DFT results

Hg2SnSe4 (space group I-4); r²SCAN+rVV10; mean atomic volume 28.1 Å³/atom [experimental value: volume 27.55 Å³/atom (diffraction)]
CsSbH2 (space group Amm2); r²SCAN+rVV10; mean atomic volume 26.6 Å³/atom
SrCa4O5 (space group I4/m); DFT-r2SCAN; mean atomic volume 14.5 Å³/atom
Ag2BiIF4 (space group Pnma); DFT-HSE06; mean atomic volume 23.0 Å³/atom
Cs3Rh2Se4 (space group C2/c); DFT-r2SCAN; mean atomic volume 33.4 Å³/atom
La3CuAl2O9 (space group P-3c1); DFT-r2SCAN; mean atomic volume 11.2 Å³/atom
Ti2RuAl (space group Fm-3m); DFT-r2SCAN; mean atomic volume 15.1 Å³/atom
Sr6Yb2As2Te5 (space group R-3m); r²SCAN+rVV10; mean atomic volume 34.5 Å³/atom
Tl3SrHgTa3O14 (space group R-3m); r²SCAN+rVV10; mean atomic volume 13.3 Å³/atom
CsCuThSeS2 (space group Cmcm); DFT-r2SCAN; mean atomic volume 29.6 Å³/atom
LiCd2InS4 (space group P2/m); DFT-r2SCAN; mean atomic volume 23.8 Å³/atom
MnIn2Ga8HfF36 (space group C2); DFT-r2SCAN; mean atomic volume 12.6 Å³/atom
CrSnAs2 (space group I212121); HSE06+D3; mean atomic volume 23.7 Å³/atom
Sr3Ru8O16 (space group P-1); DFT-r2SCAN; mean atomic volume 13.5 Å³/atom
CoFe4Te4 (space group Pmm2); DFT-r2SCAN; mean atomic volume 22.2 Å³/atom
AlSb (space group P42/mnm); DFT-r2SCAN; mean atomic volume 31.0 Å³/atom [experimental value: AlSb (F-43m): volume 28.86 Å³/atom (diffraction)]
TlCaF5·H2O (space group Cm); r²SCAN+rVV10; mean atomic volume 12.2 Å³/atom
BaGe4O9 (space group Pnc2); DFT-r2SCAN; mean atomic volume 13.5 Å³/atom [experimental value: BaGe4O9 (P3): volume 13.17 Å³/atom (diffraction)]
NbO(AsO4) (space group P4/n); r²SCAN+D4; mean atomic volume 12.4 Å³/atom
MoSi2O7 (space group Cc); r²SCAN+U; mean atomic volume 14.7 Å³/atom
SnTaS3 (space group P-1); r²SCAN+rVV10; mean atomic volume 22.2 Å³/atom
WN2 (space group Fd-3m); r²SCAN+rVV10; mean atomic volume 25.6 Å³/atom [experimental value: WN2 (R-3m): volume 13.18 Å³/atom (diffraction)]
Au4Cd2In (space group I4/mmm); DFT-r2SCAN; mean atomic volume 19.2 Å³/atom
ZnI2 (space group P3m1); r²SCAN+rVV10; mean atomic volume 35.7 Å³/atom